Computed values

formula	symmetry	system	theory	remark	result	observed
BaCuF4	P4/mbm	-	r2SCAN	-	volume 16.3 A^3/atom	BaCuF4 (Cmc21): volume = 14.46 Å³/atom (diffraction)
In5N2P2As	R3m	-	MACE-MPA-0 (machine-learned potential)	-	formation energy from the elements 0.04 eV atom⁻¹	-
BaSrB2O5	P1	-	PBEsol	-	static dielectric constant κ 8.5	-
LiTlHfF6	P312	-	PBEsol	-	volume 17.0 A^3/atom	-
BaSr2S3	P-3m1	-	HSE06	-	unit cell dimension a 4.352 Å; lattice constant c 10.69 Å; density 3.871 g cm⁻³; nearest-neighbor distance averaged over all atoms 3.062 Å; average distance from Ba to its 6 nearest neighbors 3.157 Å	-
SrClI	P4/nmm	-	r2SCAN+D3(BJ)	-	calculated E_gap 4.43 eV	-
GeMoO4	I41md	-	r2SCAN	-	average DOS within approximately ±0.4 eV of the Fermi level 0.150 states/eV per atom; spin polarization P close to the Fermi level 95.85 %; highest Γ-point phonon frequency of the simulation cell 753.1 1/cm; maximum spin magnetic moment on a single atom 1.275 μ_B	-
MgScCu2Ag2	Imm2	-	PET-OMat-S (machine-learned potential)	-	Voigt–Reuss–Hill shear modulus 33.20 GPa; VRH-averaged elastic modulus E 88.22 GPa; highest Γ-point phonon frequency of the simulation cell 270.2 1/cm; mixing enthalpy with respect to F-43m MgScCu4 and F-43m MgScAg4 28.78 meV/atom; Voigt-Reuss-Hill Poisson ratio ν_VRH 0.329; longitudinal acoustic velocity (polycrystalline average) 4.417 km/s	-
ordered Hg0.5Zn0.5PbAs2	I-4	-	PET-OMat-S (machine-learned potential)	-	volume 29.6 A^3/atom	-
ordered In0.5Ga0.25Al0.25As	P-4m2	-	LDA	-	formation energy from the elements -0.28 eV atom⁻¹	-
EuZn2GaSi	I4mm	-	HISS	-	calculated E_gap 0.00 eV	-
InAlSe3	C2/m	at 1.5 GPa	rVV10	-	volume 26.2 A^3/atom	-
Cs2BaCl4	I4/mmm	-	PBEsol	-	volume 42.7 A^3/atom	-
GaAl2PSb2	P3m1	-	PET-OMAD-S (machine-learned potential)	-	Voigt–Reuss–Hill shear modulus 28.63 GPa; VRH-averaged elastic modulus E 73.39 GPa; elastic stiffness c11 95.68 GPa; elastic stiffness c12 35.38 GPa; elastic stiffness c13 32.01 GPa; elastic stiffness c33 114.7 GPa	-
KPt2Se3	R-3m	on the lattice of RbPt2Se3	Hartree-Fock	doubtful: it relaxed to a cell whose proportions differ from the given one's by over 8%	calculated E_gap 7.53 eV	-
ordered Mg0.75Zn0.25S0.5Te0.5	Pmm2	-	OFR2	-	CBM effective mass 0.22 m0	-
ordered Hg0.5Mg0.5S	P3m1	-	LDA	-	CBM effective mass 0.11 m0	-
InCdBiBr2Cl4	C2	-	PBEsol	-	static dielectric constant κ 14.8	-
MoNi2	Cmcm	-	r2SCAN	-	frequency of the lowest Γ-point optical mode (negative values denote imaginary frequencies) 94.75 1/cm	-
Mg3Zn3S2Se2Te2	P1	-	PET-MAD-S 1.6 (machine-learned potential)	-	Voigt–Reuss–Hill shear modulus 21.45 GPa; VRH-averaged elastic modulus E 56.51 GPa; highest Γ-point phonon frequency of the simulation cell 348.7 1/cm; mixing enthalpy with respect to Cm Zn3SSeTe and Cm Mg3SSeTe 21.87 meV/atom; Voigt-Reuss-Hill Poisson ratio ν_VRH 0.317; longitudinal acoustic velocity (polycrystalline average) 4.425 km/s	-
LiC2N2Br	C2/m	-	PBEsol	without LO-TO splitting	highest-frequency Γ mode without LO–TO splitting 2146 1/cm	-
K2InBiBr6	R3	-	HSE06	-	unit cell dimension a 8.087 Å; lattice constant c 21.16 Å; density 3.663 g cm⁻³; nearest-neighbor distance averaged over all atoms 3.000 Å; average distance from Br to its 4 nearest neighbors 3.224 Å	-
CdIrNiPb	F-43m	-	r2SCAN-L	-	formation energy from the elements 0.26 eV atom⁻¹	-
TiNbB4	Pmma	superlattice with 2/2 periodicity	r2SCAN	-	density 5.728 g cm⁻³; nearest-neighbor distance averaged over all atoms 1.971 Å; unit cell dimension a 3.070 Å; b 3.272 Å; lattice constant c 10.62 Å; average distance from Ti to its 12 nearest neighbors 2.400 Å	-
YPd2Sn	Fm-3m	-	r2SCAN	-	average DOS within approximately ±0.2 eV of the Fermi level 0.469 states/eV per atom; Fermi-surface average of vF 5.485 10⁵ m/s	-
CaZnGe	Cmcm	-	optB88-vdW	-	average DOS within approximately ±0.4 eV of the Fermi level 0.270 states/eV per atom	-
Ti4ZrMo3C4	R3m	-	r2SCAN	-	volume 13.3 A^3/atom	-
Sr5AsP7	Cm	-	r2SCAN	-	static dielectric constant κ 16.8	-
Sc2HfO	Cmmm	-	PBEsol	-	ρ(300 K) 45.8 uOhm cm	-
Cd4Mg2STe5	P3m1	-	PET-OMat-S+D3(BJ) (machine-learned potential)	-	frequency of the lowest Γ-point optical mode (negative values denote imaginary frequencies) 16.87 1/cm	-
LuScIn2N4	I4/mmm	pressure: 8 GPa	PET-OMAD-S (machine-learned potential)	-	volume 11.8 A^3/atom	-
BN	Fmm2	ε_biax = +2% in the (010) plane	rev-vdW-DF2	doubtful: two programs disagree under rev-vdW-DF2	elastic strain energy 22.53 meV/atom	-